DFT results

## Sr2Ca2Mn3O9 (space group Imm2)
r2SCAN+U results
largest atom-resolved magnetic moment: 4.07 μ_B
spontaneous magnetization: 0.00 T
magnetic energy difference ΔE = E_other − EFM (lowest-energy other order): -94 meV per magnetic atom

## PbFeU6O16 (space group Imm2)
r2SCAN+U+rVV10 results
crystallographic density Dx: 10.32 g/cm3
formation energy with respect to competing phases: 7 meV/atom
DOS at EF: 0.26 per eV per atom

## BaCu2SiS4 (space group I222)
r2SCAN+rVV10 results
average volume per atom: 21.7 Å3/atom

## BiAsI4Cl2 (space group P-1)
r2SCAN+D4 results
magnetic moment: 0.00 μB per atom

## Pt2COCl4 (space group P-1)
r2SCAN+D4 results
magnetic moment: 0.00 μB per atom

## Sc(OH)2Br (space group P4_22_12)
r2SCAN+rVV10 results
calculated direct gap Eg^dir: 4.18 eV

## ZnMn2F6 (space group C2/m)
GGA-PBE results
crystallographic density Dx: 4.08 g/cm3
formation energy with respect to competing phases: 3 meV/atom
cohesive energy: 4.08 eV/atom

## BaHgF4 (space group I4/mcm)
r2SCAN+rVV10 results
magnetic moment: 0.00 μB per atom

## Fe2CrBr6 (space group P2_1/c)
r2SCAN+U+rVV10 results
maximum altermagnetic spin splitting: 0.04 eV
average altermagnetic spin splitting: 0.015 eV
altermagnetic (AM) stabilisation energy ΔE = min(E_non-AM) − min(EAM): 0.5 meV per magnetic atom

## Na3Ni2CoO6 (space group C2/m)
r2SCAN+U results
crystallographic density Dx: 4.79 g/cm3
formation energy with respect to competing phases: 34 meV/atom

## SrCO3 (space group P2_13)
r²SCAN results
crystallographic density Dx: 3.41 g/cm3
formation energy with respect to competing phases: 88 meV/atom
cohesive energy: 5.96 eV/atom
measured: SrCO3 (Pnma): density = 3.7 g/cm³ (288 to 298 K)

## half-Heusler MnPtSb, transition: Curie
r2SCAN linear response, mean field results
mean-field TC from linear-response exchange parameters: 867 K

## wurtzite-stannite Cu2ZnGeS4 (space group Pmn2_1)
GGA-PBE results
average volume per atom: 19.1 Å3/atom

## PmMg12Cd2SnBi9 (space group P-1), no spin
r²SCAN results
crystallographic density Dx: 5.71 g/cm3

## PbHfO3 (space group R3c)
an optimally tuned hybrid with spin-orbit coupling results
calculated band gap Eg: 4.07 eV
measured: PbHfO3 (perovskite, Pbam): band gap = 3.4 eV (optical measurement)

## Li2MgNi4O8 (space group C2/m)
r²SCAN results
remark: the magnetic order is undecided
largest atom-resolved magnetic moment: 1.36 μ_B
spontaneous magnetization: 0.35 T
magnitude of the spin polarization at the Fermi level: 99 %
magnetic energy difference ΔE = E_other − EFM (lowest-energy other order): 1.2 meV per magnetic atom